Computed values

We ran DFT (r2SCAN) on the (010) surface of Ca3(PO4)2 (space group P21/c) (remark: perhaps lowered by a distortion) and found that its specific surface energy is 0.70 J m-2.

We ran hybrid DFT (HSE06) on CdZn3As2Cl2 (space group Pmc21) and found that its theoretical direct band gap is 2.29 eV and its theoretical band gap with SOC is 2.29 eV.

We ran DFT (r2SCAN) on Sc$_{7}$HfAg$_{4}$Ga$_{4}$ (space group P-43m, No. 215) and found that its largest atomic magnetic moment is 0.43 μB, its saturation magnetization is 0.06 T and its absolute value of the spin polarization at E$_{F}$ is 13 %.

When Ag$_{15}$Sn$_{2}$P$_{15}$N$_{32}$ (space group I-4, No. 82) is calculated with hybrid DFT (HSE06), the V/N is 11.4 Å³ per atom.

We ran DFT (r2SCAN) on Hf3Au4Sn4 (space group I-42m) and found that its V/N is 23.9 Å³ per atom.

We ran hybrid DFT (HSE06) on TlGd$_{4}$Al$_{3}$Ta$_{2}$O$_{16}$ (space group Pc, No. 7) and found that its theoretical direct band gap is 4.61 eV.

When NiCrO4 (space group R-3) is calculated with r²SCAN+U+rVV10, the magnetic moment per atom is 0.00 μB per atom.

We ran DFT (r2SCAN) on NbAg2 (space group Cmme) and found that its heat of formation is 0.06 eV/atom.

We ran DFT (r2SCAN) on Ti$_{6}$MnCu$_{4}$Cd$_{2}$ (space group I4/mmm, No. 139) and found that its modulus of rigidity (G) is 55 GPa and its elastic modulus is 145 GPa.

When Ta$_{2}$Fe$_{2}$Ru$_{3}$ (space group I4/mmm, No. 139) is calculated with DFT (r2SCAN), the heat of formation is -0.24 eV/atom.

We ran hybrid DFT (HSE06) on Li$_{2}$CaSiS$_{4}$ (space group I-42m, No. 121) and found that its theoretical direct band gap is 3.70 eV.

When hafnium germanate (space group I4$_{1}$/amd, No. 141) is calculated with hybrid DFT (HSE06), the theoretical VBM–CBM gap is 6.26 eV.

When Sr$_{2}$BeAs$_{2}$ (space group Ibam, No. 72) is calculated with a fit to the RPA's screening (on r²SCAN's bands), the range-separation parameter μ is 1.20 Å⁻¹.

We ran DFT (r2SCAN) on Nb$_{3}$MoBS$_{4}$ (space group I4/mcm, No. 140) and found that its theoretical VBM–CBM gap is 0.00 eV.

When CsCuHgSiS$_{4}$ (space group I2$_{1}$2$_{1}$2$_{1}$, No. 24) is calculated with hybrid DFT (HSE06), the theoretical direct band gap is 3.44 eV, the ρ is 3.66 g/cm3 and the signed distance to the hull of all other phases (positive above) is 14 meV atom⁻¹.

When Pt$_{4}$ZnGa$_{4}$Si$_{3}$ (space group P-42m, No. 111) is calculated with DFT (r2SCAN), the magnetic moment per atom is 0.00 μB per atom.

When Zn$_{2}$ScTi$_{2}$TaO$_{10}$ (space group Pbcm, No. 57) is calculated with DFT (r2SCAN), the magnetic moment per atom is 0.00 μB per atom.

When Zn8SeS7 (space group Pm) is calculated with r²SCAN+rVV10, the ρ is 4.35 g/cm3, the signed distance to the hull of all other phases (positive above) is 7 meV atom⁻¹ and the atomization energy per atom is 3.30 eV/atom.

When MgScCrS$_{4}$ (space group Imma, No. 74) is calculated with hybrid DFT (HSE06), the theoretical VBM–CBM gap is 2.52 eV.

When the (310) surface of ZnBe2S3 (space group Cmc21) is calculated with r²SCAN+rVV10, the specific surface energy is 0.73 J m-2.

When the (111) surface of CeSnGe (space group Cmcm, No. 63) is calculated with DFT (r2SCAN) (remark: on (111), next to Ce and Ge), the ΔE‡_diss from H$_{2}$(g) (r²SCAN) is 0.54 eV, the H$_{2}$ dissociation barrier relative to the adsorbed molecule at the r2SCAN level is 0.71 eV, the energy of the H$_{2}$ dissociation transition state with the r2SCAN functional is 0.54 eV and the energy of dissociatively adsorbed H$_{2}$ with adjacent fragments, using the r²SCAN functional is 0.52 eV.

When Ti$_{2}$InN (space group R-3m, No. 166) is calculated with DFT (r2SCAN), the V/N is 14.4 Å³ per atom.

We ran the study of adsorption in HSE06+D4 (starting from r²SCAN+rVV10's structures) on the (0001) surface of Ni$_{5}$Zn$_{3}$GaAs (space group R3m, No. 160) (remark: on one of two sides that nearly tie) and found that its hydrogen adsorption energy E$_{ads}$ at the HSE06-D4 level is -0.55 eV.

We ran hybrid DFT (HSE06) on tetragonal strontium titanate (space group I4/mcm, No. 140) and found that its theoretical direct band gap is 3.41 eV. Experimentally, SrTiO3 (I4/mcm) has a band gap of 3.26 eV (perovskite, single crystal, 3 K, optical absorption).